First-principles data

When a neutral Al-on-Hf antisite in HfCu2Al (space group P63/mmc) (32-atom cell) is calculated with HSE06, the density of states within about 0.4 eV of the Fermi level is 0.292 states/eV per atom. When beta-Li3O4Ta is calculated with DD-r²SCANH, the calculated widest gap near the Fermi level is 7.660 eV and the calculated gap between filled and empty levels is 7.660 eV. Measurements on it find a smallest direct gap of 4.85 eV (diffuse reflectance). When the (010) surface of UCoGe (space group Pnma) (4.3 Å film) is calculated with MACE-MPA-0 (machine-learned potential), the surface energy is 1.34 J/m². We ran LDA on the (0 1 0) facet of Ge2Sc2Se5 (space group Cm, monoclinic) (5.5 Å thick film) and found that its electron affinity is 3.73 eV.